Calculated properties

Calculations on a Si atom occupying a Ga lattice site (Si_{Ga}) in a sheet of GaTeCl (on 1 of 12 sublattice sites) with AM05 (remark: doubtful) yield an ionization potential of 4.93 eV.
With DFT (PBEsol), we obtain for L12 Pt3Ni a magnetization M of 0.26 μ_B/atom.
Experimentally, NbSe2 (P63/mmc) has a work function of 5.9 eV. With rVV10, we obtain for a 2D sheet of NbSe2 [P63/mmc, #194] (2-layer) an E_vac − E_F of 5.68 eV.
Calculations on the (1 1 0) surface of ZnNiMn2 [P4/mmm, #123] (6.1-Å-thick slab) with DFT (PBEsol) yield a magnetization M of 2.01 μ_B/atom.